DFT results

formula  space group  system  theory  remark  result  experiment
ScAg<sub>2</sub>GaS<sub>4</sub>  P1, #1  -  DFT (r2SCAN)  -  density 4.177 g/cm³; mean distance to the nearest neighbour 2.378 Å; lattice constant a 6.778 Å; lattice constant b 6.875 Å; lattice constant c 12.93 Å  -
Fe<sub>7</sub>Pt  I4/mmm, #139  -  DFT (r2SCAN)  -  longitudinal speed of sound in a polycrystal 5.508 km/s; transverse speed of sound in a polycrystal 2.831 km/s; elastic Debye temperature 408.7 K  -
Mn<sub>2</sub>NiGe  P4/mmm, #123  -  DFT (LDA)  without LO-TO splitting  highest zone-center phonon frequency 321 cm-1  -
Fe<sub>3</sub>PtCo<sub>4</sub>  P4/mmm, #123  -  PET-OMat-S (machine-learned potential)  -  bulk modulus 190 GPa  -
CsBi4Te6  C2/m  -  TPSS  -  theoretical band gap 0.48 eV  band gap = 0.1 eV (powder, 295 K, infrared diffuse reflectance)
InBi  P4/nmm  -  MACE-MPA-0 (machine-learned potential)  without LO-TO splitting  highest zone-center phonon frequency 111 cm-1  -
Zr<sub>3</sub>Ta<sub>4</sub>C<sub>7</sub>  R3m, #160  -  DFT (r2SCAN)  -  density of states within about 0.4 eV of the Fermi level 0.263 states/eV per atom  -
Ag<sub>5</sub>SnSb  P4/mmm, #123  -  DFT (r2SCAN)  -  density 8.878 g/cm³; mean distance to the nearest neighbour 2.860 Å; lattice constant a 4.505 Å; lattice constant c 7.187 Å; mean distance from the Ag site to its first shell of neighbours 3.015 Å  -
TiFe<sub>6</sub>Ge<sub>4</sub>Si<sub>2</sub>  P6/mmm, #191  -  DFT-PBEsol  doubtful  volume 12.4 Å³/atom  -
Sr<sub>6</sub>Ca<sub>6</sub>SnSi<sub>5</sub>  P-6, #174  biaxial ε<sub>∥</sub> = +0.75%, (0001) plane  PET-MAD-S 1.6+D3(BJ) (machine-learned potential)  -  energy relative to the unstrained cell 0.848 meV/atom; mean in-plane stress, positive in tension 0.584 GPa  -
CuHg2AlTe4  Pmn21  -1% uniaxial strain along [100]  GW (G0W0@HSE06)  -  onset of strong absorption (10 per μm) 2.228 eV; reflectance at 589 nm 32.27 %; refractive index at 589 nm 3.599; extinction coefficient at 589 nm 0.322; refractive index at 193 nm 1.777; extinction coefficient at 193 nm 2.284  -
ordered Hf<sub>0.2</sub>Ti<sub>0.8</sub>SeTe  P3m1, #156  -  PET-OMAD-S (machine-learned potential)  doubtful: it includes the strain energy of another functional's geometry  formation energy -0.93 eV/atom  -
Mg<sub>3</sub>MnO<sub>4</sub>  Cmmm, #65  -  PBEsol+DMFT  -  largest lasting moment of a d shell in the paramagnet 4.836 μB; largest instantaneous moment of a d shell 4.852 μB  -
C28H32HgO9  C2  -  HSE06+D3  -  mean distance from the Hg site to its 12 nearest neighbours 2.631 Å  -
Mg3GeZn3O7  R3m  -  SevenNet-0 (machine-learned potential)  -  formation energy -1.86 eV/atom  -
Hf<sub>2</sub>V<sub>3</sub>Co  R-3m, #166  -  WC  -  density of states within about 0.2 eV of the Fermi level 0.820 states/eV per atom  -